First-principles data

With LDA, we obtain for K2NiF4-type dicalcium germanate (+1.5% biaxial strain in the (100) plane) a conduction-band effective mass of 0.42 m₀.
Calculations on sodium manganese(III) oxide (NaMnO2) in P-1 (on the lattice of AgMnO2) with LDA+U yield a magnetization M of 0.00 μB/atom.
With PET-OMAD-S (machine-learned potential), we obtain for V3Te in I-42m (remark: without LO-TO splitting) a highest phonon wavenumber at q = 0 (without LO–TO splitting) of 321 cm^-1.
With vdW-DF3-opt1, we obtain for Rh5RuAl6 in Cmmm a calculated band-gap energy of 0.00 eV.
Calculations on Ti3RuFe2Ge3 in Ima2 with GGA-PBE yield a highest spin magnetic moment among all atomic sites of 0.000 Bohr magnetons.
Experiment gives SrB2S4 (R-3) a volume of 21.93 Å³/atom (diffraction). With GGA-PBEsol, we obtain for SrB2S4 in R-3 a V/N of 21.8 Å³ per atom.
With GGA-PBEsol, we obtain for NiVO4 in C2/m (+3% uniaxial strain along [010], other dimensions held) a magnetization M of 0.05 μB/atom.
Calculations on NbPt5Zn2 in I4/mmm with MACE-MPA-0 (machine-learned potential) yield a V/N of 15.3 Å³ per atom.
As measured, unstrained ZnGeP2 (I-42d) has a band gap of 2.0 eV (single crystal, absorption edge and electroreflectance). Calculations on chalcopyrite ZnGeP2 in I-42d (+3% uniaxial strain along [110], other dimensions held) with r²SCAN yield a calculated band-gap energy of 1.36 eV.
Calculations on AuInSb in I4mm with MS-B86bl (remark: doubtful: it includes the strain energy of another functional's geometry) yield a ΔE_f of 0.02 eV/atom.
With rVV10, we obtain for Hf4TaNbSe6Te6 in P1 a cell length a of 7.606 angstrom, a cell parameter along the b axis of 7.629 angstrom, a c lattice constant of 10.08 angstrom, a crystallographic density D_x of 7.415 g/cm³ and a mean nearest-neighbour distance of 2.729 angstrom.
Calculations on Cd2HgSe3 in P3m1 with r²SCAN yield a polycrystalline shear modulus in the Voigt-Reuss-Hill approximation of 14.70 GPa, an aggregate Young's modulus Y (VRH) of 40.27 GPa, a c11 of 76.48 GPa, a c12 of 41.74 GPa and a c13 of 36.59 GPa.
Calculations on Ga7P4As3 in R3m with GW (G0W0 from r²SCAN) yield a calculated smallest valence-to-conduction band gap at the same k-point of 1.911 eV.
With LDA, we obtain for Mg3Hg2Se5 in I-4m2 (+1.5% biaxial strain in the (001) plane) a conduction-band effective mass of 0.09 m₀.
Calculations on KWOsO6 in P312 with r²SCAN (remark: doubtful: two programs disagree under PBEsol) yield a magnetization M of 0.33 μB/atom.
Calculations on WPd7 in I4/mmm with r²SCAN yield a V/N of 15.0 Å³ per atom.
Calculations on Zr3TiO8 in P-43m (at 2.5 GPa) with DD-r²SCANH yield a calculated band-gap energy of 5.61 eV.
With r²SCAN, we obtain for Cu2HgPbSe2Te2 in C2 (on the lattice of Cu2HgGeSe2Te2) a mean nearest-neighbour distance of 2.461 angstrom and a Pb-site bond length averaged over the 4 nearest neighbours of 2.752 angstrom.
With vdW-DF, we obtain for Mg2Hg2S3Te in R3m (remark: doubtful: it includes the strain energy of another functional's geometry) a ΔE_f of -0.79 eV/atom.
Calculations on Mo3Pt12Al in P4/mmm with GGA-PBEsol yield a ΔE_f of -0.30 eV/atom.
With GGA-PBEsol, we obtain for cubic YSn3 a V/N of 25.1 Å³ per atom.
Calculations on SrRuFeO6 in P312 with HSE yield a highest spin magnetic moment among all atomic sites of 2.750 Bohr magnetons.
Calculations on CuAlF4 in P-43m (at 2 GPa) with r²SCAN yield a cell length a of 4.290 angstrom, a crystallographic density D_x of 3.502 g/cm³, a mean nearest-neighbour distance of 1.738 angstrom, a minimum first-shell coordination distance d_min of Al of 1.678 angstrom, a longest Al–X distance (X = first-shell neighbor) of 1.678 angstrom and a volume change of -2.858 %.
With GGA-PBEsol, we obtain for Ga2AlB2As5 in Cm (-1% biaxial strain in the (010) plane) a V/N of 18.6 Å³ per atom.
With HSE, we obtain for MgAlInSiO6 in R3 a V/N of 9.6 Å³ per atom.
Calculations on VPtSe3Te in Cm with r²SCAN+D3(BJ) yield a magnetization M of 0.17 μB/atom.
With vdW-DF-cx, we obtain for Co3Pd2 in P4/mmm (on the lattice of Co3Ni2) a magnetization M of 1.10 μB/atom.
With TASK, we obtain for Al5P2AsSb2 in Imm2 a calculated band-gap energy of 1.75 eV.
Calculations on Cu6Si in R-3m with SevenNet-l3i5 (machine-learned potential) yield a ΔE_f of -0.01 eV/atom.
With GGA-PBEsol, we obtain for zirconium titanate (ZrTiO4) in I41md (at 9 GPa) a conduction-band effective mass of 1.06 m₀.
Calculations on NbCoGe in Pnma with r²SCAN yield a density of electronic states g(E) within roughly 0.4 eV on either side of the Fermi level of 0.538 states/eV per atom.
As measured, C (pyrolytic carbon) has a density of 2.2 g/cm³ (293 K). With r²SCAN, we obtain for C in Cmcm a crystallographic density D_x of 3.247 g/cm³, a mean nearest-neighbour distance of 1.525 angstrom, a cell length a of 2.509 angstrom, a cell parameter along the b axis of 7.040 angstrom, a c lattice constant of 8.346 angstrom and a minimum pair distance r_min around C sites of 1.518 angstrom.